Simulation summary

Crystal; Space group; Case; Method; Result; measured
rhombohedral ordered SnS0.5Se0.5; R-3m; -; DFT (PBEsol); "density 5.815 g/cm³; mean nearest-neighbour (NN) spacing 2.899 Å; unit-cell parameter a 4.131 Å; lattice constant c 20.20 Å; mean Sn-site bond distance (CN = 6) 2.920 Å"; -
tetragonal indium aluminum antimonide In2AlSb3; I-4m2; -; DFT-LDA; "density 5.475 g/cm³; mean nearest-neighbour (NN) spacing 2.714 Å; unit-cell parameter a 4.464 Å; lattice constant c 18.93 Å; mean Al-site bond distance (CN = 4) 2.662 Å"; -
cubic double perovskite Sr2MgWO6; -; -; DFT (PBEsol); "density 6.456 g/cm³; mean nearest-neighbour (NN) spacing 2.105 Å; unit-cell parameter a 7.901 Å; mean Mg-site bond distance (CN = 6) 2.032 Å"; -
orthorhombic indium gallium oxide InGaO3; Pnma; -; r2SCAN meta-GGA; "density 7.297 g/cm³; mean nearest-neighbour (NN) spacing 2.018 Å; unit-cell parameter a 5.361 Å; b 7.661 Å; lattice constant c 5.154 Å; mean In-site bond distance (CN = 6) 2.240 Å"; -
β-CuGaO2; -; -; PBE+D3(BJ); "density 5.743 g/cm³; mean nearest-neighbour (NN) spacing 1.896 Å; unit-cell parameter a 5.364 Å; b 6.514 Å; lattice constant c 5.471 Å; shortest interatomic distance involving Cu 1.971 Å"; "a = 5.46, b = 6.61, c = 5.274 Å (293 K, synchrotron powder X-ray diffraction, on the paper's own axes); CuGaO2 (R-3m): density 6.034 g/cm³ (X-ray)"
hexagonal magnesium fluoride MgF2; P6_3/mmc; -; DFT (PBEsol); "density 2.635 g/cm³; mean nearest-neighbour (NN) spacing 1.922 Å; unit-cell parameter a 3.471 Å; lattice constant c 7.527 Å; first-shell ⟨d⟩ at the F site 1.955 Å"; MgF2 (sellaite, P42/mnm): density 3.18 g/cm³
hexagonal ScV2N2I; P-6m2; -; DFT (PBE); "density 5.856 g/cm³; mean nearest-neighbour (NN) spacing 2.167 Å; unit-cell parameter a 3.180 Å; lattice constant c 9.769 Å; mean I-site bond distance (CN = 2) 2.632 Å"; -
tetragonal SnTi2N2O; I4mm; -; DFT (PBEsol); "density 5.641 g/cm³; mean nearest-neighbour (NN) spacing 2.059 Å; unit-cell parameter a 2.940 Å; lattice constant c 17.61 Å; mean Sn-site bond distance (CN = 6) 2.527 Å"; -
tetragonal ordered GeS0.5Te0.5; P4/mmm; -; DFT (PBEsol); "density 5.579 g/cm³; mean nearest-neighbour (NN) spacing 2.831 Å; unit-cell parameter a 4.003 Å; lattice constant c 5.662 Å; mean Ge-site bond distance (CN = 6) 2.831 Å"; -
monoclinic hafnium palladium cobalt silicide Hf2PdCoSi4; Pm; at 3 GPa; DFT (PBEsol); "density 8.877 g/cm³; mean nearest-neighbour (NN) spacing 2.446 Å; mean Hf-site bond distance (CN = 7) 2.722 Å"; -
tetragonal hafnium tantalum titanium oxide HfTaTi2O8; P-4m2; -; DFT (PBE); "density 7.607 g/cm³; mean nearest-neighbour (NN) spacing 1.980 Å; unit-cell parameter a 3.499 Å; lattice constant c 10.40 Å; mean Ta-site bond distance (CN = 4) 1.960 Å"; -
zinc-blende InP; F-43m; +1% biaxial strain in the (001) plane; DFT (PBE); "density 4.535 g/cm³; mean nearest-neighbour (NN) spacing 2.588 Å; distance from indium to the closest atom in its first coordination shell 2.588 Å; d_max from In to its first coordination shell 2.588 Å; out-of-plane strain normal to (001) -1.058 %"; unstrained InP (zincblende, F-43m): density 4.78 g/cm³
tetragonal calcium silver germanide Ca2AgGe; P4/mmm; -; DFT (PBE); "density 4.403 g/cm³; mean nearest-neighbour (NN) spacing 3.173 Å; unit-cell parameter a 5.245 Å; lattice constant c 3.573 Å; mean Ag-site bond distance (CN = 10) 3.253 Å"; -
rhombohedral ordered Mg0.5Hg0.5S; R3m; -; DFT (PBE); "density 4.805 g/cm³; mean nearest-neighbour (NN) spacing 2.501 Å; unit-cell parameter a 4.146 Å; mean Hg-site bond distance (CN = 4) 2.580 Å"; -
tetragonal CaSn2Pb intermetallic; P4/mmm; -; DFT (PBE); "density 7.080 g/cm³; mean nearest-neighbour (NN) spacing 3.425 Å; unit-cell parameter a 4.843 Å; lattice constant c 4.847 Å; mean Ca-site bond distance (CN = 12) 3.425 Å"; -
hexagonal cadmium indium hafnium oxide CdIn2HfO6; P-6m2; -; r2SCAN meta-GGA; "density 7.413 g/cm³; mean nearest-neighbour (NN) spacing 2.071 Å; unit-cell parameter a 3.538 Å; lattice constant c 12.74 Å; mean Hf-site bond distance (CN = 5) 2.028 Å"; -